compound & symmetry & case & theory & remark & result & measured \\
\hline
Ba$_{3}$W$_{2}$O$_{9}$ & R$\bar{3}$m & at a pressure of 1.5 GPa & HSE & - & volume per atom 14.0 Å^3/atom & Ba3W2O9 (R-3c) at ambient pressure: volume = 14.77 Å³/atom (diffraction) \\
NbRuCu$_{4}$ & F$\bar{4}$3m & - & PET-OMat-S (machine-learned potential) & without LO-TO splitting & maximum zone-center phonon frequency (no LO-TO splitting) 379 cm⁻¹ & - \\
K2NiF4-type calcium orthogermanate & - & ε$_{biax}$ = +0.75% in the (001) plane & revTPSS & - & m$_{h}$* (harmonic average over directions) 1.252 m₀; total energy per atom referenced to zero strain 0.420 meV/atom; average in-plane stress (tensile positive) 1.836 GPa & - \\
bromoform (CHBr3) & P63 & - & vdW-DF-cx & - & theoretical minimum direct band gap 3.847 eV & - \\
Pb$_{5}$HgS$_{3}$Te$_{3}$ & P3m1 & - & WC & - & volume per atom 28.3 Å^3/atom & - \\
Cd$_{5}$S$_{2}$SeTe$_{2}$ & I4mm & at a pressure of 2 GPa & vdW-DF-cx & - & N(E) within ~0.2 eV of E$_{F}$ 0.198 states/eV per atom & - \\
Mg$_{3}$Pt$_{4}$Ga & P4/mmm & - & MACE-MPA-0 (machine-learned potential) & - & softest optical mode frequency at q = 0 (negative if unstable) 46.53 cm⁻¹ & - \\
SnGeSe & P4/nmm & - & GGA-PBEsol & - & E$_{f}$ -0.07 eV/atom & - \\
NaSc2SbO6 & R3, No. 146 & at the lattice parameters of NaSc2BiO6 & HLE17 & - & theoretical bandgap energy 3.55 eV & - \\
germanium carbide (GeC) & Imm2 & at the lattice parameters of SiC & r2SCAN+rVV10 & - & N(E) within ~0.2 eV of E$_{F}$ 0.159 states/eV per atom & - \\
Hf$_{3}$Zr$_{2}$MnGaSb$_{2}$ & Amm2 & spin-restricted & HSE & - & volume per atom 20.8 Å^3/atom & - \\
Co3Cu5 & P4mm & - & SevenNet-l3i5 (machine-learned potential) & - & Hill-averaged shear modulus G$_{H}$ 54.80 GPa; Young's modulus (Voigt–Reuss–Hill average) 149.8 GPa; stiffness matrix element C11 217.2 GPa; stiffness matrix element C12 181.7 GPa; stiffness matrix element C13 162.5 GPa; stiffness matrix element C33 237.9 GPa & - \\
mercury tetraborate (HgB$_{4}$O$_{7}$) & Cmcm & - & SevenNet-0 (machine-learned potential) & - & softest optical mode frequency at q = 0 (negative if unstable) 55.08 cm⁻¹ & - \\
Pt5GaAs & P4/mmm & - & HSE & doubtful: it includes the strain energy of another functional's geometry & E$_{f}$ -0.55 eV/atom & - \\
In$_{5}$Ga$_{2}$P$_{6}$As & R3m & - & HSE & - & theoretical bandgap energy 0.95 eV & - \\
C5H3BrN2O2 & P1 & at 4 GPa & rVV10 & - & onset energy of strong light absorption (abs. coeff. 10/μm) 1.903 eV; reflectance at 589 nm 23.31 %; refractive index at 589 nm 2.591; extinction coefficient κ (λ = 589 nm) 0.787; refractive index at 193 nm 1.240; extinction coefficient κ (λ = 193 nm) 0.847 & - \\
MgPbSSe & R3m & +1.2% uniaxial strain along [0001] & GGA-PBEsol & doubtful & relative permittivity ε$_{r}$ (electronic contribution, averaged over directions) 10.09; long-wavelength refractive index n$_{∞}$ averaged over polarisation directions 3.176 & - \\
MnIr2Zn & P4/mmm & - & GGA-PBEsol & not the ground state & theoretical bandgap energy 0.00 eV & - \\
Zr3Ti3Sn2 & P-6m2 & - & HSE & - & theoretical bandgap energy 0.00 eV & - \\
Mg4PdAg2 & R-3m & - & WC & - & N(E) within ~0.2 eV of E$_{F}$ 0.358 states/eV per atom & - \\
NbRh & P4/mmm & - & r²SCAN & - & stiffness matrix element C13 179.4 GPa; stiffness matrix element C33 390.5 GPa; stiffness matrix element C44 107.7 GPa; Poisson's ratio (Hill) 0.346; aggregate compressional wave velocity V$_{P}$ 5.774 km s⁻¹; polycrystalline transverse sound velocity 2.804 km s⁻¹ & - \\
VCo$_{2}$ & Immm & - & PET-OMat-S (machine-learned potential) & - & Hill-averaged shear modulus G$_{H}$ 68.05 GPa; Young's modulus (Voigt–Reuss–Hill average) 182.6 GPa; Poisson's ratio (Hill) 0.342; aggregate compressional wave velocity V$_{P}$ 5.864 km s⁻¹; polycrystalline transverse sound velocity 2.876 km s⁻¹; Debye temperature (elastic) 427.8 K & - \\
Nb$_{2}$VN$_{3}$ & R32 & - & r²SCAN & - & unit-cell parameter a 5.009 angstrom; lattice constant c 8.408 angstrom; density ρ 7.600 g/cc; mean nearest-neighbour distance 2.167 angstrom; shortest V nearest-neighbour distance 2.177 angstrom; longest V–X distance (X = first-shell neighbor) 2.177 angstrom & - \\
Mg$_{6}$MnAs$_{2}$ & P$\bar{6}$2m & uniaxial strain ∥ [0001]: +1.5% & HSE & - & theoretical bandgap energy 0.00 eV & - \\